First-principles data

* antifluorite Na2Se, 2 GPa: vdW-DF effective mass of electrons 0.26 m_0
* zinc-blende BN, 16 GPa: PET-OMat-S (machine-learned potential) mean κ_lat (T = 300 K) 944.5 W/m·K, average lattice thermal conductivity of the isotopically pure crystal at room temperature 1887 W/m·K; vs experiment: BN (cubic, F-43m) at ambient pressure: thermal conductivity = 6 W/(cm K) (300 K)
* La-Cu compound LaCu2 in #191, uniaxial strain ε = +0.8% along [0001]: DFT (LDA) electronic density of states near the Fermi level (within about 0.2 eV) 0.587 states/eV per atom, ⟨vF⟩ 5.592 10⁵ m/s, energy relative to the unstrained structure 0.270 meV/atom, uniaxial stress σ (positive in tension) 0.443 GPa
* Li4Br3Cl in Pm-3m: DFT-PBE mixing enthalpy with respect to Fm-3m LiCl and Fm-3m LiBr 10.42 meV/atom
* zinc-blende ZnSe, uniaxial [001] strain of -2.4%, laterally clamped: DFT-PBEsol mean nearest-neighbor separation 2.419 Å, shortest Zn–neighbor distance in the first coordination shell 2.419 Å, longest Zn–X distance (X = first-shell neighbor) 2.419 Å
* hafnium palladium silicide (HfPdSi) in #216: DFT (LDA) (remark: without LO-TO splitting) highest phonon wavenumber at q = 0 (without LO–TO splitting) 276 cm⁻¹
* wurtzite CdTe in #186, 4.5 GPa: DFT-r2SCAN calculated minimum direct band gap 1.501 eV; vs experiment: CdTe (P63mc): band gap = 1.47 eV (film, UV-Vis absorption)
* cristobalite-type BAsO4 in I-4, +1% biaxial strain in the (001) plane: DFT-PBEsol G_Hill 40.65 GPa, polycrystalline Young's modulus (Hill) 96.12 GPa, stiffness matrix element C11 113.6 GPa, stiffness matrix element C12 -13.67 GPa, stiffness matrix element C13 41.89 GPa
* wurtzite AgBr: DFT-PBEsol stiffness matrix element C33 43.10 GPa, stiffness matrix element C44 3.48 GPa, Poisson's ratio (Voigt–Reuss–Hill average) 0.448, longitudinal sound speed in the polycrystalline material 2.787 km/s, isotropic aggregate VS 0.853 km/s, elastic Debye temperature θD 94.30 K; vs experiment: AgBr (Fm-3m): longitudinal speed of sound = 2.9 km/s, Debye temperature = 140 K (calorimetric, fit at T near theta/2); AgBr (rock salt, Fm-3m): Poisson's ratio = 0.399 (single crystal, 300 K, Hill average of measured single-crystal constants, ultrasonic pulse)
* ZrHfGeSi in #123: DFT-PBEsol cell volume per atom 19.2 Å^3/atom
* lanthanum iodide (LaI3) in #225: DFT-PBEsol stiffness matrix element C11 42.50 GPa, stiffness matrix element C12 44.66 GPa, stiffness matrix element C44 29.57 GPa
* CsCl-type RuTi: PET-OMat-S (machine-learned potential) cell volume per atom 14.6 Å^3/atom; vs experiment: volume = 14.42 Å³/atom (diffraction)
* In3BP4 in #215: DFT-PBEsol (remark: doubtful) total (electronic + ionic) dielectric constant 16.1
* B2 OsTi: DFT-PBEsol (remark: without LO-TO splitting) highest phonon wavenumber at q = 0 (without LO–TO splitting) 234 cm⁻¹
* Mg2Si in Fm-3m: DFT-PBEsol lattice parameter a 6.324 Å, crystal density 2.015 g/cc, mean nearest-neighbor separation 2.738 Å; vs experiment: a = 6.338 Å (300 K), density = 1.94 g/cm³ (fluorite, 293 K)
* rock-salt MgS: DFT-PBEsol G_Hill 55.23 GPa, polycrystalline Young's modulus (Hill) 134.4 GPa, stiffness matrix element C11 154.6 GPa, stiffness matrix element C12 41.56 GPa, stiffness matrix element C44 54.40 GPa
* InB2N2P in #119: r2SCAN+rVV10 formation enthalpy -0.13 eV per atom
* ZnTe in F-43m, at 1 GPa: PBE0@PBE calculated minimum direct band gap 3.019 eV; vs experiment: ZnTe (F-43m) at ambient pressure: band gap = 2.26 eV (298 K)
* AlB2-type TaB2: DFT-PBEsol electron MFP at room temperature 6.610 nm
* Ba2NH in R-3m, -0.5% biaxial strain in the (0001) plane: DFT-PBEsol isotropic aggregate VS 2.031 km/s, elastic Debye temperature θD 236.1 K
* Li2CuSn in F-43m: DFT-r2SCAN cell volume per atom 15.4 Å^3/atom; vs experiment: volume = 15.49 Å³/atom (diffraction)
* BaPb2As2 in P-3m1, on the lattice of BaCd2As2: DFT-PBE electronic density of states near the Fermi level (within about 0.2 eV) 0.239 states/eV per atom
* CsCl-type CaPd in Pm-3m: DFT-PBEsol (remark: doubtful) ⟨vF⟩ 4.508 10⁵ m/s
* PbFCl-type SrFI: rev-vdW-DF2 effective mass of electrons 0.30 m_0
* CrB-type NbB in #63: DFT-PBE cell volume per atom 11.5 Å^3/atom; vs experiment: volume = 11.39 Å³/atom (diffraction)
* rhombohedral Sb in #166, -2.25% equibiaxial strain in (10-10), other strain components zero: DFT-PBEsol mean nearest-neighbor separation 2.901 Å, shortest Sb–neighbor distance in the first coordination shell 2.901 Å, longest Sb–X distance (X = first-shell neighbor) 3.239 Å
* TiSiC2 in #115: DFT-PBE hole effective mass mh* harmonically averaged over directions 1.214 m_0
* half-Heusler PtHfGe: MACE-MPA-0 (machine-learned potential) cell volume per atom 19.6 Å^3/atom
* CsCl-type TlMg: PET-OMAD-S (machine-learned potential) (remark: without LO-TO splitting) highest phonon wavenumber at q = 0 (without LO–TO splitting) 151 cm⁻¹
* Ni-Sn-In compound Ni3SnIn2 in #187: DFT-PBEsol stiffness matrix element C33 237.8 GPa, stiffness matrix element C44 58.23 GPa, orientationally averaged unscreened plasma frequency 4.813 eV, intraband plasma energy for polarisation parallel to the basal plane 3.066 eV, c-axis unscreened plasma energy 7.120 eV, ρ0λ averaged over transport directions 12.80 10⁻¹⁶ Ω m²
* K2CaF4 in I4/mmm: DFT-PBEsol crystal density 2.515 g/cc, mean nearest-neighbor separation 2.289 Å, lattice parameter a 4.381 Å, cell length c 13.37 Å, average distance from the Ca site to its 6 nearest neighbors 2.201 Å
* rock-salt SrSe in Fm-3m, -1.6% uniaxial strain along [110]: DFT (LDA) calculated energy band gap 2.08 eV; vs experiment: unstrained SrSe (NaCl structure, Fm-3m): band gap = 3.81 eV (2 K, indirect, X-Gamma)